Q: What does PET-OMat-S (machine-learned potential) give for BeZn3S4 (P-43m) (+1.6% uniaxial strain along [001])?
A: The average volume per atom is 19 Å³/atom.

Q: What does PET-OMAD-S (machine-learned potential) give for SrAlGa4 (P6/mmm)?
A: The average volume per atom is 20 Å³/atom.

Q: What does rVV10 give for HfTiTe4 (P2/m) (at 1.5 GPa)?
A: The average volume per atom is 28 Å³/atom.

Task: estimate the rigid-ion Morse (force field) result for Mg2SiGeO6 (C2/m).
Answer: average volume per atom 9 Å³/atom

Q: What does r²SCAN give for Al4P3As (R3m) (at 8 GPa)?
A: The average volume per atom is 19 Å³/atom.

Q: What does AM05 give for PtIrNi2Si2 (P3m1) (remark: doubtful: it relaxed to a cell whose proportions differ from the given one's by over 8%)?
A: The average volume per atom is 13 Å³/atom.

Task: estimate the r²SCAN result for Ti2Rh4SiGe (Cmmm) (-0.75% biaxial strain in the (001) plane).
Answer: average volume per atom 14 Å³/atom

Task: estimate the PET-MAD-S 1.6 (machine-learned potential) result for Mg2HgZnSe4 (P-4m2).
Answer: average volume per atom 26 Å³/atom

Task: estimate the r²SCAN result for Ca2CdZnSe4 (R3m).
Answer: average volume per atom 30 Å³/atom

Q: What does r²SCAN give for CGe2Pb5 (I-42m)?
A: The average volume per atom is 30 Å³/atom.

Task: estimate the HSE result for CoAl4 (R-3m).
Answer: average volume per atom 15 Å³/atom

Task: estimate the r²SCAN result for Ba2Sn3O8 (C2/m) (+0.75% biaxial strain in the (001) plane).
Answer: average volume per atom 16 Å³/atom

As measured, TaO (Fm-3m) has a volume of 10.81 Å³/atom (diffraction).
Q: What does LDA give for tantalum(II) oxide (P4/nmm)?
A: The average volume per atom is 11 Å³/atom.

Task: estimate the r2SCAN+SOC result for Mg4LaZn3 (P4/mmm).
Answer: average volume per atom 22 Å³/atom

Task: estimate the HSE result for Ba2SrLa3Ca6 (I4mm).
Answer: average volume per atom 47 Å³/atom

Task: estimate the GGA-PBEsol result for AuLi (Pmma).
Answer: average volume per atom 15 Å³/atom

Task: estimate the WC result for AuIn (P63/mmc).
Answer: average volume per atom 22 Å³/atom

Task: estimate the LDA result for Pd7Ir (Fm-3m).
Answer: average volume per atom 14 Å³/atom

Task: estimate the GGA-PBEsol result for L10 manganese aluminum.
Answer: average volume per atom 13 Å³/atom

Q: What does TM give for MgCu5 (P-62m)?
A: The average volume per atom is 12 Å³/atom.

Task: estimate the PET-OMAD-S (machine-learned potential) result for BaAuSi (Pmma).
Answer: average volume per atom 26 Å³/atom

Task: estimate the r²SCAN result for AgZnVSO3 (P1).
Answer: average volume per atom 17 Å³/atom

Q: What does GGA-PBEsol give for ScNi2B2 (C2/c)?
A: The average volume per atom is 11 Å³/atom.

Q: What does LDA give for MgAl2Se4 (P-42m)?
A: The average volume per atom is 24 Å³/atom.

Task: estimate the HSE result for Nb6RhNi (Pm-3).
Answer: average volume per atom 16 Å³/atom

Measurements on TaB2 (P6/mmm) find a volume of 8.93 Å³/atom (diffraction).
Task: estimate the GAM result for AlB2-type TaB2 (P6/mmm).
Answer: average volume per atom 9 Å³/atom

Task: estimate the PET-OMat-S (machine-learned potential) result for AgCuHgSnS4 (I-4).
Answer: average volume per atom 24 Å³/atom

Q: What does r²SCAN give for NbFe2In (Fm-3m)?
A: The average volume per atom is 14 Å³/atom.

Experiment gives unstrained PtSi (Pnma) a volume of 14.95 Å³/atom (diffraction).
Q: What does mBEEF give for orthorhombic platinum monosilicide (+1% uniaxial strain along [001])?
A: The average volume per atom is 15 Å³/atom.

Task: estimate the PET-OMat-S+D3(BJ) (machine-learned potential) result for MgGaAlSeS2Te (P1).
Answer: average volume per atom 25 Å³/atom

Experimentally, unstrained WN2 (R-3m) has a volume of 13.18 Å³/atom (diffraction).
Q: What does r2SCAN+SOC give for tungsten dinitride (P-6m2) (-2.4% biaxial strain in the (10-10) plane)?
A: The average volume per atom is 9 Å³/atom.

Q: What does PET-MAD-S 1.6 (machine-learned potential) give for Si3Sn (C2/m)?
A: The average volume per atom is 23 Å³/atom.